{"formula": "AlB2-type TaB2", "sg": "P6/mmm, #191", "case": "niobium dopant on a tantalum site (NbTa), with 25% niobium", "xc": "WC", "D(E) averaged from about 0.4 eV below to about 0.4 eV above EF [states/eV per atom]": 0.324}
{"formula": "orthorhombic HfSnO4", "sg": "Cmmm, #65", "case": "neutral vacancy on the hafnium sublattice (VHf), supercell size: 24 atoms", "xc": "PBE", "average nearest-neighbor outward relaxation at the defect site [angstrom]": 0.160, "max. displacement of host atoms [angstrom]": 0.185}
{"formula": "monoclinic MnPd4Zn(0 1 0) surface", "sg": "P2_1/m, #11", "case": "slab thickness = 4.1 Å", "xc": "PBE", "remark": "not the ground state", "surface energy γ [J/m²]": 1.39}
{"formula": "tetragonal Ge2Si5C", "sg": "I-4, #82", "xc": "PBE", "calculated max. energy gap near EF [eV]": 0.253, "calculated E_gap (HOMO-LUMO) [eV]": 0.253}
{"formula": "cubic Mg4Ag3Au", "sg": "Im-3m, #229", "xc": "PET-MAD-S 1.6 (machine-learned potential)", "volume per atom [A^3/atom]": 17.7}
{"formula": "Li3Bi", "sg": "P63/mmc", "case": "(0001) surface, 12.7 Å film", "xc": "SCAN", "calculated minimum direct band gap [eV]": 1.183}
{"formula": "ScAlN2", "sg": "Cm", "case": "neutral Sc vacancy (site 2 of 3), 36-atom cell", "xc": "PBEsol", "remark": "doubtful", "net spin magnetisation per cell [Bohr magnetons]": 0.080, "max. atomic spin moment ms [Bohr magnetons]": 0.011}
{"formula": "tetragonal Sr2FePtO6", "sg": "P4/mmm, #123", "xc": "PBE", "magnetic moment [μ_B/atom]": 0.46}
{"formula": "monoclinic W3Ge2Si4(0 0 1) surface", "sg": "C2/m, #12", "case": "slab thickness = 9.0 Å", "xc": "PBEsol", "workfunction [eV]": 4.20}
{"formula": "wurtzite AlP(10-10) surface", "case": "slab thickness = 10.0 Å", "xc": "PBE+D3", "VBM depth below vacuum [eV]": 5.72}
{"formula": "tetragonal Ba2CuO2Se", "sg": "P4/mmm, #123", "case": "neutral interstitial barium (Ba_i), supercell size: 24 atoms", "xc": "PBE", "max. displacement of host atoms [angstrom]": 2.794}
{"formula": "body-centered tetragonal Sn", "sg": "I4/mmm, #139", "experimental value": "Sn (Fd-3m): band gap = 0 eV (at an unstated temperature)", "xc": "PBE", "calculated band gap [eV]": 0.00}
{"formula": "Sb2SeSI2", "sg": "Pmn21", "xc": "PBE+D3(BJ)", "direction-averaged hole mass mh (harmonic mean) [m_0]": 0.754}
{"formula": "cubic Ni2AuBi(1 1 0) surface", "sg": "Fm-3m, #225", "case": "slab thickness = 8.9 Å", "xc": "PBE", "D(E) averaged from about 0.2 eV below to about 0.2 eV above EF [states/eV per atom]": 0.790}
{"formula": "Hf2PS2Cl", "sg": "Pm", "case": "sheet, 4 layers", "xc": "PBE+D3(BJ)", "remark": "doubtful", "CBM depth below vacuum [eV]": 5.31}
{"formula": "trigonal In3Ga3PAs5", "sg": "P3m1, #156", "case": "neutral interstitial arsenic (As_i), supercell size: 36 atoms", "xc": "PBE", "max. displacement of host atoms [angstrom]": 1.296}
{"formula": "δ-AuSn(10-10) surface", "case": "slab thickness = 15.0 Å", "xc": "r2SCAN", "remark": "doubtful: it includes the strain energy of another functional's geometry", "surface energy γ [J/m²]": 0.62}
{"formula": "orthorhombic Cd4ZnS3Se2(1 0 0) surface", "sg": "Imm2, #44", "case": "slab thickness = 8.2 Å", "xc": "LDA", "VBM depth below vacuum [eV]": 5.97}
{"formula": "LaAg2", "sg": "Imma", "case": "(110) surface, 6.0 Å film", "xc": "PBEsol", "D(E) averaged from about 0.2 eV below to about 0.2 eV above EF [states/eV per atom]": 0.961}
{"formula": "NbVO5", "sg": "Cm", "case": "(010) surface, 5.6 Å film", "xc": "RPBE", "VBM depth below vacuum [eV]": 6.20}
{"formula": "trigonal ScGaS3", "sg": "P3m1, #156", "case": "2D sheet, 3L", "xc": "LDA", "cleavage energy [J/m²]": 0.50}
{"formula": "InGaScAl3N6", "sg": "Cm", "xc": "PBEsol", "remark": "doubtful", "direction-averaged hole mass mh (harmonic mean) [m_0]": 0.795}
{"formula": "hexagonal Ti2SiGe", "sg": "P-6m2, #187", "xc": "PBEsol", "bulk modulus [GPa]": 117}
{"formula": "hexagonal ZrMoN2(11-20) surface", "sg": "P-6m2, #187", "case": "slab thickness = 7.5 Å", "xc": "PET-MAD-S 1.6 (machine-learned potential)", "surface energy γ [J/m²]": 1.80}